Computed values

Calculations on GeSc2SeTe3 in R3m with rev-vdW-DF2 yield a density of 5.036 g/cm³, a mean distance to the nearest neighbour of 2.749 Å, a lattice constant a of 3.873 Å, a lattice constant c of 47.53 Å and a mean distance from the Sc site to its 6 nearest neighbours of 3.229 Å.
Calculations on the Fe-Co-Pd compound Fe2Co3Pd3 in P4mm with DFT (PBEsol) yield a density of 10.21 g/cm³, a mean distance to the nearest neighbour of 2.505 Å, a lattice constant a of 3.711 Å, a lattice constant c of 7.176 Å and a mean distance from the Pd site to its 12 nearest neighbours of 2.654 Å.
With DFT (PBEsol), we obtain for BiCl3 (bismuth chloride) in Pm-3m (biaxially strained by +2% in the (001) plane) a density of 3.256 g/cm³, a mean distance to the nearest neighbour of 2.709 Å, a shortest distance from Cl to its first shell of neighbours of 2.679 Å, a longest distance from Cl to its first shell of neighbours of 2.739 Å and a strain normal to the (001) plane of -0.240 %. As measured, unstrained BiCl3 (phase not stated) has a density of 4.7 g/cm³ (298 K).
With DFT (PBEsol), we obtain for the Mn-Pt-Ni compound MnPtNi2 in Cmmm (remark: not the ground state) a density of 12.41 g/cm³, a mean distance to the nearest neighbour of 2.570 Å, a lattice constant a of 5.179 Å, a lattice constant b of 7.077 Å, a lattice constant c of 2.683 Å and a mean distance from the Mn site to its 12 nearest neighbours of 2.592 Å.
Calculations on CeCo2SnGe (cerium cobalt tin germanide) in I4mm with DFT (PBE) yield a density of 8.137 g/cm³, a mean distance to the nearest neighbour of 2.522 Å, a lattice constant a of 4.204 Å, a lattice constant c of 10.38 Å and a mean distance from the Ce site to its 12 nearest neighbours of 3.215 Å.
Calculations on the Mg-Pr-Cu compound Mg2PrCu9 in P6_3/mmc with DFT (LDA) yield a density of 7.673 g/cm³, a mean distance to the nearest neighbour of 2.518 Å, a lattice constant a of 4.913 Å, a lattice constant c of 15.77 Å and a mean distance from the Pr site to its 20 nearest neighbours of 3.098 Å. As measured, Mg2PrCu9 (P63/mmc) has a = 5.04, c = 16.26 Å (hexagonal, ordered CeNi3-derived, 300 K, powder x-ray diffraction).
With DFT (r2SCAN), we obtain for In3As2Sb in I-4m2 a density of 5.556 g/cm³, a mean distance to the nearest neighbour of 2.691 Å, a lattice constant a of 4.433 Å, a lattice constant c of 18.74 Å and a mean distance from the In site to its 4 nearest neighbours of 2.713 Å.
With DFT (PBE), we obtain for SrPbTiSnO6 in P4/nmm a density of 7.016 g/cm³, a mean distance to the nearest neighbour of 2.152 Å, a lattice constant a of 5.726 Å and a lattice constant c of 8.047 Å.
Calculations on InGaMgO4 (indium gallium magnesium oxide) in R3m with DFT (PBE) yield a density of 5.366 g/cm³, a mean distance to the nearest neighbour of 2.010 Å, a lattice constant a of 3.381 Å, a lattice constant c of 25.59 Å and a mean distance from the Mg site to its 4 nearest neighbours of 2.005 Å.
Calculations on the Ni-Cu compound NiCu in Pm-3m with DFT (PBE) yield a density of 8.887 g/cm³, a mean distance to the nearest neighbour of 2.457 Å, a lattice constant a of 2.837 Å and a shortest distance from Ni to another atom of 2.457 Å.
Calculations on HfWS8 (hafnium tungsten sulfide) in P422 with DFT (PBE) yield a density of 5.321 g/cm³, a mean distance to the nearest neighbour of 2.275 Å, a lattice constant a of 5.547 Å, a lattice constant c of 6.276 Å and a mean distance from the S site to its 5 nearest neighbours of 2.628 Å.
Calculations on ErAs in Fm-3m with DFT (PBE) yield a density of 8.116 g/cm³, a mean distance to the nearest neighbour of 2.915 Å, a lattice constant a of 5.830 Å and a mean distance from the Er site to its 6 nearest neighbours of 2.915 Å. Experiment gives ErAs (Fm-3m) a = 5.743 Å (NaCl type).